Compound & Symmetry & System & expt. & Theory & Result \\
\hline
Ir$_3$PdGe$_2$Si$_2$ & No. 6 & - & - & r2SCAN & DOS within ~0.2 eV of E$_F$ 0.249 states/eV per atom \\
HfO2 & P42/nmc & +0.75% biaxial strain in the (001) plane & HfO2 (phase not stated): static permittivity 25 (gate dielectric) & LDA & static dielectric constant κ 58 \\
ordered PbSe$_{0.5}$Te$_{0.5}$ & No. 166 & under biaxial strain of +1% in the (0001) plane, other dimensions fixed & - & PBE & average distance from each atom to its closest neighbor 3.178 Å; shortest Se–neighbor distance in the first coordination shell 3.145 Å; maximum distance from Se to its first-shell neighbors 3.145 Å \\
RbCl & No. 221 & ε$_{biax}$ = +2% in the (111) plane & unstrained RbCl (Fm-3m): refractive index 1.494 (powder, at 589 nm, grain immersion in white light); unstrained RbCl (phase not stated): electronic permittivity 2.19 (4 K) & PBE & minimum optical phonon frequency ω$_{min}$ at the Γ point (imaginary modes negative) 69.32 cm^-1; mean electronic dielectric constant ε$_∞$ 2.558; static refractive index n(0) averaged over directions 1.599; birefringence (n$_e$ − n$_o$) 0.006 \\